RuMoNbZr (F-43m, no. 216); DFT (r2SCAN); resistivity ρ at 300 K: 18.8 μΩ-cm
Au2Ti (I4/mmm, no. 139), biaxially strained by -1.2% in the (100) plane; DFT (PBEsol); cell volume per atom: 16.4 A^3/atom [lab value: unstrained Au2Ti (I4/mmm): volume 16.74 Å³/atom (diffraction)]
RbBa2O6At (R-3); BEEF-vdW; lowest q = 0 optical phonon frequency ν_opt (minus sign if imaginary): 66.21 cm^-1
CdRb3H5 (I4/mcm, no. 140), +2.4% biaxial (001) strain at constant perpendicular cell length; DFT (PBEsol) (remark: without LO-TO splitting); maximum zone-center phonon frequency (no LO-TO splitting): 1413 cm^-1
Bi2CaO6 (P-31m, no. 162), biaxially strained by -1% in the (0001) plane; hybrid DFT (HSE06); calculated Eg: 3.00 eV
Rh9Ta2Zr (P-3m1, no. 164), uniaxial strain ∥ [11-20]: +2%; DFT (PBEsol) (remark: without LO-TO splitting); maximum zone-center phonon frequency (no LO-TO splitting): 249 cm^-1
MnIn (Pm-3m); hybrid DFT (HSE06) (remark: not the ground state); cell volume per atom: 20.6 A^3/atom
TiN; GFN1-xTB (tight binding); cell volume per atom: 9.2 A^3/atom [lab value: volume 9.49 Å³/atom (diffraction)]
Rh3IrP4S4 (R3, no. 146); DFT (PBEsol); formation energy per atom: -0.85 eV/atom
Sc4Te5Se (C2, no. 5); OFR2; reciprocal of the direction-averaged inverse hole effective mass: 0.205 mₑ; ΔH_mix relative to Sc2Se3 (R-3c) and Sc2Te3 (R-3c): 13.04 meV atom⁻¹
W2VTa (Imm2, no. 44), in the unit cell of TaNbW2; DFT (PBEsol); e-ph coupling constant: 0.402; electronic MFP λe (T = 300 K): 7.831 nm
AlPtZr (P-62m, no. 189); DFT (PBEsol); cell volume per atom: 17.5 A^3/atom